Calculated properties

formula, space group, system, theory, remark, result, lab value
HfTiZr2O8, "I-42m, tetragonal", uniaxial strain ε = -0.75% along [001], PET-OMat-S (machine-learned potential), -, volume 11.2 Å³/atom, -
TiZr2SiO8, I-4, on the lattice of HfZr2SiO8, DFT (PBEsol), -, average nearest-neighbor distance 1.834 Å; mean Ti-site bond distance (CN = 4) 1.863 Å, -
ZrSi5N8, "Pm, monoclinic", -, DFT (LDA), -, computed Eg^dir 2.719 eV, -
ordered W0.75Mo0.25O3, "Pmm2, orthorhombic", -3% equibiaxial strain in (001), DFT (PBEsol), doubtful, strain-induced change in total energy 34.37 meV per atom, -
ZnSiN2, R3m, -, mBJ, -, reciprocal of the direction-averaged inverse hole effective mass 0.773 m_0, -
ordered Cd0.5Zn0.5Te, "R3m, rhombohedral", -1% equibiaxial strain in (0001), DFT (PBE), -, lattice parameter along the a axis 4.471 Å; unit-cell parameter c 22.42 Å; D_calc 5.556 g cm⁻³; average nearest-neighbor distance 2.717 Å; minimum first-shell coordination distance d_min of Zn 2.672 Å; maximum distance from Zn to its first-shell neighbors 2.715 Å, -
HgZn2O3, R3, -, SevenNet-0+D3(BJ) (machine-learned potential), -, bulk elastic modulus 109 GPa, -
NiTi2S2Se2, Cm, -, GFN1-xTB (tight binding), doubtful: it relaxed to a cell whose proportions differ from the given one's by over 8%, computed bandgap energy 0.00 eV, -
rhombohedral BaTiO3, "R3m, rhombohedral", +1.2% equibiaxial strain in (0001), DFT (LDA), -, volume 12.6 Å³/atom, unstrained BaTiO3 (R3m): volume 12.83 Å³/atom (diffraction)
ReSTe, -, sheet, revPBE+SOC, -, computed bandgap energy 0.00 eV, -
rock salt TiN, "Fm-3m, cubic", pressurized to 10 GPa, DFT (LDA), -, density of electronic states g(E) within roughly 0.2 eV on either side of the Fermi level 0.380 states/eV per atom; average Fermi velocity 7.615 10⁵ m/s, -
Ce2NbVO8, "I-4, tetragonal", -, DFT (r2SCAN), -, largest atomic spin magnetic moment 0.764 Bohr magnetons, -